Ti4Al3Si (Pmma)
functional: DFT-r2SCAN
atomic volume: 15.5 A^3/atom

monoclinic Ac3BiS3 (No. 9)
functional: r2SCAN+rVV10
volumetric mass density: 7.98 g/cm³
energy relative to competing phases: 70 meV atom⁻¹
E_coh: 5.45 eV per atom

Sr3IrO6 (P-31c)
functional: DFT-r2SCAN
B0: 89 GPa

monoclinic ScHfO3(OH) (No. 14)
functional: DFT-r2SCAN
surface energy weighted by Wulff facet area fractions: 0.82 J/m^2
dominant facet family's share of the equilibrium crystal shape (ECS) area: 44 %
flatness of the equilibrium crystal habit: 2.25
elongation of the equilibrium crystal shape: 1.04
Wadell sphericity of the Wulff polyhedron: 0.80
E_form (5 nm NP): -3.126 eV per atom

orthorhombic ordered Cs0.5Rb0.5F (No. 62), (210) slab
functional: DFT-r2SCAN
surface energy γ: 0.26 J/m^2

LiBe2BS4 (Pmn21)
functional: DFT-HSE06
calculated VBM–CBM gap: 4.21 eV

BN (R3m)
functional: DFT-HSE06
calculated minimum vertical gap between the valence and conduction bands: 9.24 eV
volumetric mass density: 3.54 g/cm³
energy relative to competing phases: 52 meV atom⁻¹
observed: BN (cubic, F-43m): density = 3.5 g/cm³ (approximate); BN (hexagonal (layered), P63/mmc): smallest direct gap = 6.42 eV (film, 300 K, photocurrent excitation spectroscopy)

monoclinic ZnMo2O4 (No. 15)
functional: DFT-r2SCAN
volumetric mass density: 6.80 g/cm³
energy relative to competing phases: 157 meV atom⁻¹
E_coh: 5.14 eV per atom

trigonal LiCuZnTe2 (No. 156)
functional: DFT-HSE06
net magnetic moment μ: 0.00 μ_B/atom

triclinic Zn8Ga4TaSb3N16 (No. 1)
functional: DFT-r2SCAN
atomic volume: 12.4 A^3/atom

rhombohedral Ti3Cr2Tc2 (No. 166)
functional: DFT-r2SCAN
volumetric mass density: 7.17 g/cm³
energy relative to competing phases: 39 meV atom⁻¹
E_coh: 5.08 eV per atom
density of states at the Fermi level: 0.86 per eV per atom

tetragonal CuTi8Sn7F48 (No. 123)
functional: DFT-r2SCAN
enthalpy of formation: -3.13 eV per atom

MnO2 (Pbca)
functional: DFT-HSE06
calculated VBM–CBM gap: 2.23 eV
observed: MnO2 (β): band gap = 0.26 eV (thermal gap from intrinsic conduction, intrinsic conductivity vs temperature)

LaSF (P4/nmm), F vacancy
functional: the study of a defect in DD-RSH-CAM (in r2SCAN's lattice)
EC − ED of the anion vacancy (DD-RSH-CAM): 0.11 eV
depth of the deepest CTL from the closest band edge (DD-RSH-CAM functional): 0.11 eV

zinc-blende BP (F-43m)
functional: evGW0
calculated VBM–CBM gap: 2.22 eV
observed: band gap = 2.1 eV

cubic Fe2Pd (No. 227)
functional: DFT-r2SCAN
B0: 173 GPa

orthorhombic HfIr (No. 63)
functional: DFT-r2SCAN
modulus of rigidity: 76 GPa
tensile modulus: 204 GPa

rhombohedral Tl5Ir3O14 (No. 166)
functional: DFT-r2SCAN
atomic volume: 12.7 A^3/atom

Ti2AsTe (P-6m2), (10-10) surface
functional: DFT-r2SCAN
surface energy γ: 0.88 J/m^2

Cu2RhSiTe4 (I-42m)
functional: DFT-HSE06
calculated minimum vertical gap between the valence and conduction bands: 0.44 eV
volumetric mass density: 6.03 g/cm³
energy relative to competing phases: 217 meV atom⁻¹

orthorhombic Ni3Ta7O20 (No. 65), neutral oxygen-site vacancy
functional: DFT-r2SCAN
change in total cell magnetization due to one vacancy: -0.02 μB

tetragonal Cs2Ba4Sc22Ge6N17 (No. 139)
functional: DFT-r2SCAN
volumetric mass density: 4.54 g/cm³
energy relative to competing phases: 84 meV atom⁻¹
E_coh: 5.59 eV per atom
density of states at the Fermi level: 0.18 per eV per atom

orthorhombic Mg2AlO2(BO3) (No. 55), ion: Mn2+
functional: a hybrid's calculation of manganese's light (HSE06 ΔSCF on r2SCAN+U's structure, scaled to measurement)
Mn²⁺ emission energy: 1.46 eV

monoclinic InAlSe3 (No. 9)
functional: DFT-HSE06
calculated VBM–CBM gap: 2.52 eV